DFT results

Formula & Space group & Functional & Calculated electronic band gap [eV] & experiment \\
\hline
Li2CuVO4 & I-42m & HSE06 hybrid DFT & 2.4 & - \\
Zr$_3$C$_2$ & C2/c, no. 15 & r2SCAN meta-GGA & 0.0 & - \\
α-germanium selenide & Pnma, no. 62 & HSE06 hybrid DFT & 1.4 & band gap 1.0 eV (single crystal, optical absorption) \\
SrSnO$_3$ (strontium stannate) & R$\bar{3}$c, no. 167 & r2SCAN meta-GGA & 2.6 & SrSnO3 (perovskite, Pnma): optical gap 4.06 eV \\
Zr$_3$Y$_2$O$_9$ & P$\bar{1}$, no. 2 & HSE06 hybrid DFT & 5.4 & - \\
Re$_2$YGeC & Cmcm, no. 63 & r2SCAN meta-GGA & 0.0 & - \\
HgCu$_2$Se$_2$ & P$\bar{4}$m2, no. 115 & HSE06 hybrid DFT & 0.0 & - \\
zinc-blende beryllium polonide & - & r2SCAN meta-GGA & 2.0 & - \\